Simulation summary

According to DFT (r2SCAN), BaCu2As2 (P4/nmm) (+2.4% [001]/[100] shear strain) has a density of states within about 0.2 eV of the Fermi level of 0.387 states/eV per atom, an energy relative to the unstrained cell of 2.190 meV/atom and a shear stress of 1.448 GPa.

According to vdW-DF3-opt2, Pt3GeSi2 (Cm) has a density of states within about 0.2 eV of the Fermi level of 0.381 states/eV per atom.

According to HSE06@PBE, vacancy-ordered double perovskite Rb2TeBr6 has a calculated band gap of 2.6 eV. Experiment gives it an optical gap of 2.0 eV (300 K, diffuse reflectance).

According to DFT (LDA), Ti3In (I4/mmm) has a density of states within about 0.2 eV of the Fermi level of 0.970 states/eV per atom and a mean Fermi velocity of 2.450 10⁵ m/s.

According to DFT (r2SCAN), RhPt (P4/mmm) has a density of states within about 0.2 eV of the Fermi level of 1.705 states/eV per atom and a mean Fermi velocity of 3.996 10⁵ m/s.

At the DFT-PBEsol level, delta1-MoN (+0.75% [1-100]/[11-20] shear strain) shows a lowest optical phonon at the zone centre (negative if imaginary) of 507.0 cm⁻¹.

According to DFT (r2SCAN), PbCd5Se6 (R3) has a volume of 30 Å³/atom.

At the SevenNet-l3i5 (machine-learned potential) level, BaAuZn2Sn (I4mm) shows a bulk modulus of 48 GPa.